Compound, Space group, System, experiment, Functional, Remark, Result
InGa3N4, Pm, -, -, GGA-PBE, -, hole mass (harmonic mean over directions) 0.298 m_e
FeCoPtNi, Pmmm, -, -, PET-OMat-S (machine-learned potential), without LO-TO splitting, highest zone-center phonon 240 cm⁻¹
high quartz (silicon(IV) oxide), -, biaxially strained by +3% in the (0001) plane, "unstrained SiO2 (P42/mnm): optical gap 8.75 eV (single crystal, 290 K, optical absorption threshold)", GGA-PBEsol, -, calculated smallest direct gap 5.789 eV
LaMnAu2, P4/mmm, -, -, GGA-PBE, -, magnetic moment 1.0 μB per atom
SnGeSTe, R3m, -, -, r²SCAN, -, formation energy -0.2 eV per atom
MoFeAl6, C2/m, "ε_biax = +2.4% in the (100) plane, all other strains zero", -, DFT-LDA, -, "density of states within about 0.2 eV of the Fermi level 0.540 states/eV per atom; energy relative to the unstrained cell 16.59 meV/atom; mean in-plane stress, positive in tension 7.696 GPa"
WReO6, P4/mmm, -, -, GGA-PBEsol, -, lattice constant a 5.345 Å; lattice constant c 3.778 Å; density 7.169 g/cm³; mean distance to the nearest neighbour 1.876 Å; shortest distance from O to its first shell of neighbours 1.868 Å; longest distance from O to its first shell of neighbours 1.911 Å
Ca3P2, P-3m1, -2% uniaxial strain along [11-20], -, PET-OMat-S (machine-learned potential), -, volume 27 Å³ per atom
AlB2As3, P-3m1, at p = 1.5 GPa, -, HSE, -, calculated band gap 0.0 eV
zirconium(IV) carbide, Fm-3m, fixed ZrN cell, -, GGA-PBEsol, -, mean distance to the nearest neighbour 2.272 Å; mean distance from the C site to its 6 nearest neighbours 2.272 Å
gallium monosulfide, -, "nanosheet, uniaxial ΔL/L_0 = +6% along the in-plane direction orthogonal to a shortest lattice vector", -, PET-OMAD-S (machine-learned potential), -, lowest optical phonon at the zone centre (negative if imaginary) 66.82 cm⁻¹
HfReS2Se2, P3m1, biaxially strained by +1.5% in the (0001) plane, -, PBE+D3(BJ), -, strain normal to the (0001) plane -0.358 %
LuAuGe, P6_3mc, -, -, GGA-PBEsol, -, formation energy -0.8 eV per atom
WTeS, -, sheet, -, GGA-PBEsol, without LO-TO splitting, highest zone-center phonon 396 cm⁻¹
Ga6P3As2Sb, Cm, -, -, PBE0@PBE, -, calculated smallest direct gap 1.692 eV
Mn3GeC, Pm-3m, -, -, GGA-PBEsol, -, density of states within about 0.2 eV of the Fermi level 0.685 states/eV per atom; spin polarisation near the Fermi level -37.08 %; largest spin moment on one atom 0.918 μB
NaCl-type strontium monotelluride, -, -, -, PET-OMat-S (machine-learned potential), -, volume 38 Å³ per atom
indium(II) sulfide, P6_3/mmc, starting from the NiAs-type structure, -, DFT-LDA, -, density of states within about 0.2 eV of the Fermi level 0.333 states/eV per atom; mean Fermi velocity 7.404 10⁵ m/s
HfSnO4, Cmmm, uniaxial [100] strain of +2.4%, -, PET-OMAD-S (machine-learned potential), -, volume 13 Å³ per atom
InB3P4, P-43m, -, -, revTPSS, -, formation energy 0.1 eV per atom
Sn4SiC3, Pmm2, -, -, r²SCAN, -, volume 19 Å³ per atom
Na2TiO3, Immm, -, -, MACE-MPA-0 (machine-learned potential), -, shear modulus (Hill average) 77.30 GPa; Young's modulus (Hill average) 188.8 GPa; Poisson's ratio (Hill average) 0.221; longitudinal speed of sound in a polycrystal 7.774 km/s; transverse speed of sound in a polycrystal 4.652 km/s; elastic Debye temperature 689.3 K
HgZnSe2, P3m1, "P3m1 ordering, 25% unlike pairs", -, PBE+D3(BJ), -, calculated band gap 0.0 eV
nickel monosilicide, Pmmn, -, NiSi (Pnma): volume 12.15 Å³/atom (diffraction), GGA-PBEsol, -, volume 11 Å³ per atom